Simulation summary

Calculations on SrFeP2O7 in No. 14 with r2SCAN+U yield a total magnetic moment per atom of 0.00 μ_B/atom.
With r2SCAN+U, we obtain for FeAlF5 in Immm a total magnetic moment per atom of 0.00 μ_B/atom.
With DFT (r2SCAN), we obtain for Sr4AlRuO8 in No. 65 a total magnetic moment per atom of 0.00 μ_B/atom.
With DFT (r2SCAN), we obtain for NiPt8 in No. 139 a total magnetic moment per atom of 0.32 μ_B/atom.
With r2SCAN+U, we obtain for Co-åkermanite (Ca2CoSi2O7) a total magnetic moment per atom of 0.00 μ_B/atom.
With DFT (r2SCAN), we obtain for CdRhF6 in No. 148 a total magnetic moment per atom of 0.12 μ_B/atom.
With r2SCAN+U, we obtain for cubic perovskite strontium ferrate(IV) in No. 221 a total magnetic moment per atom of 0.80 μ_B/atom. Experiment gives it a saturation moment per atom of 0.7 μB (in a saturating field, 4 K, pulsed-field magnetization along [111]).
With DFT (r2SCAN), we obtain for SrRuIrO6 in No. 149 a total magnetic moment per atom of 0.00 μ_B/atom.
Calculations on ZnVO3 in Cmcm with r2SCAN+U yield a total magnetic moment per atom of 0.20 μ_B/atom.
Calculations on YbRu2Ge2 in No. 139 with DFT (r2SCAN) yield a total magnetic moment per atom of 0.00 μ_B/atom.
With DFT (r2SCAN), we obtain for Ce2MnN3 in No. 71 a total magnetic moment per atom of 0.00 μ_B/atom.
With r2SCAN+rVV10, we obtain for copper(II) hexafluoroantimonate (CuSb2F12) in No. 2 a total magnetic moment per atom of 0.00 μ_B/atom.